DFT results

formula & space group & case & method & remark & result & observed \\
\hline
SnGe6Si9 & #6 & neutral Sn_Si center (site 2 of 9), 32-atom cell, μi = μi(pure element) & HSE06 hybrid DFT & doubtful: it includes the strain energy of another functional's geometry & formation energy E_f 0.5 eV & - \\
indium phosphate & #141 & Cd_In center, 1 in every 6 substituted & HSE06 hybrid DFT & doubtful: it includes the strain energy of another functional's geometry & energy of substitution 3.8 eV & - \\
Mg6GaAl & #123 & neutral V_Al center, simulation box of 64 atoms & r2SCAN meta-GGA & - & density of states N(E) averaged over approximately EF ± 0.4 eV 0.360 states/eV per atom & - \\
rock-salt CrN & Fm-3m & Ga substituting for Cr, 1 in 16 & DFT (PBEsol) & not the ground state; doubtful: the k-mesh, or the interpolation on it, may be too coarse & relative change in volume per atom 1.104 % & - \\
TiCoAl & #107 & Zr_Ti center, 1 in every 9 substituted & r2SCAN meta-GGA & - & a-axis length 2.834 Å; unit-cell edge length c 10.18 Å; ⟨d⟩ from the doped site to its 13 NNs 2.808 Å; relative change in volume per atom 1.725 % & - \\
D03 Fe3Ga & #225 & Hg_Ga center, 1 in every 8 substituted & r²SCAN+rVV10 & - & density of states N(E) averaged over approximately EF ± 0.4 eV 0.744 states/eV per atom; degree of spin polarisation around EF -55.63 %; M_tot per cell 61.84 μB; maximum atom-resolved spin moment 2.748 μB & - \\
CaCu2Si & R-3m & (10-10) surface, 3.5 Å film & PET-OMAD-S (machine-learned potential) & - & specific surface energy 1.4 J/m2 & - \\
Y2Co3Al & R-3m & - & r2SCAN meta-GGA & - & density of states N(E) averaged over approximately EF ± 0.4 eV 1.044 states/eV per atom & - \\
KLiMgO2 & C2/m & neutral Li-on-K antisite, 30-atom cell, from the pure elements & r2SCAN meta-GGA & - & formation energy E_f 0.0 eV & - \\
KTl2Br3(010) surface & #71 & slab thickness = 9.8 Å & r2SCAN meta-GGA & - & EA 2.1 eV & - \\
Y2PbTe4 & #2 & - & MN12-SX & - & calculated maximum gap around the Fermi energy 1.467 eV; calculated E_gap (HOMO-LUMO) 1.467 eV & - \\
Mg4PtCu & #97 & neutral Pt_Cu center, simulation box of 48 atoms & vdW-DF3-opt2 & - & density of states N(E) averaged over approximately EF ± 0.4 eV 0.386 states/eV per atom & - \\
NaCl-type strontium oxide & - & Er_Sr center, 25% Er doping & TPSSh & doubtful & calculated maximum gap around the Fermi energy 2.542 eV; calculated E_gap (HOMO-LUMO) 0.000 eV; M_tot per cell 2.667 μB; maximum atom-resolved spin moment 2.585 μB & undoped SrO (Fm-3m): band gap 5.7 eV \\
FeNi6(100) surface & #139 & slab thickness = 4.9 Å & DFT (PBEsol) & - & density of states N(E) averaged over approximately EF ± 0.2 eV 1.777 states/eV per atom; degree of spin polarisation around EF -80.99 %; maximum atom-resolved spin moment 2.873 μB & - \\
chalcopyrite CuBSe2 & I-42d & Ga substituting for Cu, 1 in 8 & r²SCAN+rVV10 & - & M_tot per cell 0.074 μB; maximum atom-resolved spin moment 0.019 μB & - \\
RbGaPH & #156 & - & DFT (PBEsol) & - & C13 20.28 GPa; C33 45.47 GPa; C44 25.49 GPa; Poisson's ratio from the Hill-averaged bulk and shear moduli 0.230; longitudinal sound velocity vl (polycrystalline) 4.424 km s⁻¹; transverse elastic wave velocity in the polycrystal 2.620 km s⁻¹ & - \\
Rb2VCl4Br2 & I4/mmm & - & DFT (PBEsol) & - & average volume per atom 28 Å3/atom & - \\
B6As5Sb & #6 & neutral V_As center (site 1 of 5), simulation box of 48 atoms & DFT (PBEsol) & - & M_tot per cell 1 μB; maximum atom-resolved spin moment 0.235 μB & - \\
YNbAsO(100) surface & #129 & slab thickness = 3.9 Å & HISS & - & density of states N(E) averaged over approximately EF ± 0.2 eV 0.225 states/eV per atom & - \\
Cs2LiSb(010) surface & #63 & slab thickness = 8.7 Å & SG4 & - & EA 1.0 eV & - \\
lead metagermanate & #221 & - & r2SCAN meta-GGA & - & incompressibility 193 GPa & bulk modulus 196 GPa (powder, Birch-Murnaghan fit to diamond-anvil-cell P-V data) \\
InGaAl2P4 & #115 & neutral V_In center, simulation box of 32 atoms & HSE06 hybrid DFT & - & calculated E_gap (HOMO-LUMO) 0.000 eV & - \\
TiVN & P3m1 & (11-20) surface, 7.2 Å film & r2SCAN meta-GGA & - & density of states N(E) averaged over approximately EF ± 0.2 eV 0.597 states/eV per atom; degree of spin polarisation around EF -3.94 %; maximum atom-resolved spin moment 1.139 μB & - \\
Ru3PtGeSi3(110) surface & #99 & slab thickness = 10.6 Å & SG4 & doubtful & density of states N(E) averaged over approximately EF ± 0.2 eV 0.326 states/eV per atom & - \\